Simulation summary

Task: estimate the HSE06 result for a 2D slab of BiSbSe3 (R3m) (layer count 3).
Answer: computed Eg^dir 0.557 eV

Task: estimate the rev-vdW-DF2 result for SnPtS2Se2 (P2/m).
Answer: computed Eg^dir 0.840 eV

Q: What does LDA give for the (11-20) surface of Sc3InN4 (R-3m) (6.5 Å film)?
A: The computed Eg^dir is 1.020 eV.

Q: What does PBE+D3(BJ) give for the (11-20) face of ordered Sn0.75Si0.25 (P3m1) (d_slab = 8.8 Å, hydrogen termination)?
A: The computed Eg^dir is 1.318 eV.

Task: estimate the PBE result for MgZn2O3 (P3m1).
Answer: computed Eg^dir 1.289 eV
In experiments on MgZn2O3 (alloy, P63mc), the band gap is 3.99 eV (film, optical transmission).

Task: estimate the PBEsol result for the (010) face of orthorhombic MgSiN2 (12.9-Å-thick slab).
Answer: computed Eg^dir 3.239 eV
Measurements on MgSiN2 (Pna21) find a smallest direct gap of 6.35 eV (film, optical transmittance).

Q: What does HSE06@PBE give for the (001) face of SnS2 (Fd-3m) (10.4-Å-thick slab)?
A: The computed Eg^dir is 1.778 eV.
Experimentally, bulk SnS2 (CdI2 type, P-3m1) has a smallest direct gap of 2.88 eV (single crystal, forbidden direct transitions, optical absorption).

Q: What does HSE06@PBE give for the (11-20) face of A-type Y2O3 (P-3m1) (7.3-Å-thick slab)?
A: The computed Eg^dir is 4.350 eV.
When bulk Y2O3 (Ia-3) is measured, the band gap is 5.6 eV (approximate value).

Task: estimate the HSE06@PBE result for the (11-20) face of LiBiO3 (R-3c) (10.9-Å-thick slab).
Answer: computed Eg^dir 1.088 eV
When bulk LiBiO3 (Pccn) is measured, the optical gap is 1.63 eV (diffuse reflectance).

Q: What does r2SCAN give for HfSe2 (P2_1/c)?
A: The computed Eg^dir is 1.152 eV.
Experiment gives HfSe2 (1T, P-3m1) a smallest direct gap of 2.02 eV (reflectivity).

Q: What does PBEsol give for the (001) face of Al4GeO8 (C2/m) (15.1-Å-thick slab)?
A: The computed Eg^dir is 2.020 eV.

Task: estimate the HSE06 result for the (111) face of cuprite Cu2O (7.3-Å-thick slab).
Answer: computed Eg^dir 2.004 eV
When bulk Cu2O (cuprite, Pn-3m) is measured, the band gap is 2.17 eV (single crystal, 1.2 K, optical absorption).